DFT results

crystal, space group, method, volume after relaxation with a machine learning potential [Å3/atom], MLFF-predicted E_form after MLFF relaxation [eV per atom], "ML-potential decomposition energy (negative if stable, all structures relaxed with the same potential) [meV/atom]", measured
Pt2P, Fm-3m, "the learned potential PET-MAD, at its own relaxed structure and not DFT's", 15.59, -0.254, 224, -
ruthenium tetraoxide, I-43m, "the learned potential PET-MAD, at its own relaxed structure and not DFT's", 17.63, -0.643, 77, RuO4 (phase not stated): formation enthalpy -239.3 kJ/mol
Sr3P2, Immm, "the learned potential PET-MAD, at its own relaxed structure and not DFT's", 38.07, -1.198, 89, Sr3P2 (phase not stated): formation enthalpy -152 kcal/mol (298 K)
ZrAg2S3, Cmc21, "the learned potential PET-MAD, at its own relaxed structure and not DFT's", 21.55, -0.943, 15, -
calcium metagermanate, I4, "the learned potential PET-MAD, at its own relaxed structure and not DFT's", 19.34, -2.382, 158, "CaGeO3 (Pnma): volume 10.32 Å³/atom (diffraction); CaGeO3 (triclinic, P-1): formation enthalpy -1285.3 kJ/mol (298 K)"
InMoO3, P-1, "the learned potential PET-MAD, at its own relaxed structure and not DFT's", 11.97, -1.667, 218, -
Cr2Si, P42/mnm, "the learned potential PET-OMATPES, at its own relaxed structure and not DFT's", 11.93, -0.230, 103, -
TiZn3O5, Pmma, "the learned potential PET-MAD, at its own relaxed structure and not DFT's", 11.01, -2.199, 31, -